compound, space group, case, theory, result, experimental value
La2Hf2O5Se2, I4/mmm, "+1.5% biaxial strain in the (001) plane, other dimensions held", r2SCAN, mean nearest-neighbor separation 2.327 Å; shortest Hf–X distance (X in the first shell) 1.931 Å; longest Hf bond length in the first coordination shell 2.110 Å, -
Pu4As3P, Pm-3m, "+1.5% biaxial strain in the (001) plane, other dimensions held", PBEsol, magnetization M 2.49 Bohr magnetons per atom, -
AlTa2, I4/mmm, -, PBEsol, average volume per atom 17.0 A^3/atom, -
hexagonal F6MnRb2, -, treated as non-magnetic, r2SCAN, unit cell dimension a 5.859 Å; unit-cell parameter c 9.564 Å; crystal density 3.970 g/cc; mean nearest-neighbor separation 2.063 Å, "F6MnRb2 (P63mc): a = 5.855, c = 9.503 Å (diffraction); F6MnRb2 (hexagonal, K2MnF6 type, P63mc): density 3.98 g/cm³ (X-ray density)"
delafossite AlCuO2, R-3m, "ε_[0001] = +2%, uniaxial", PBEsol, average volume per atom 10.1 A^3/atom, unstrained AlCuO2 (R-3m): volume 10.04 Å³/atom (diffraction)
As4BIn5Sb2, P3m1, -, r2SCAN, crystal density 5.506 g/cc; mean nearest-neighbor separation 2.557 Å; unit cell dimension a 4.304 Å; unit-cell parameter c 21.20 Å; avg. NN distance at the B site (4 neighbors) 2.429 Å, -
Mg2LaRh, Cmcm, -, PET-MAD-S 1.6 (machine-learned potential), incompressibility 49 GPa, -
AgCl6Sr, R-3m, -, HSE06, electronic density of states near the Fermi level (within about 0.2 eV) 0.192 states/eV per atom, -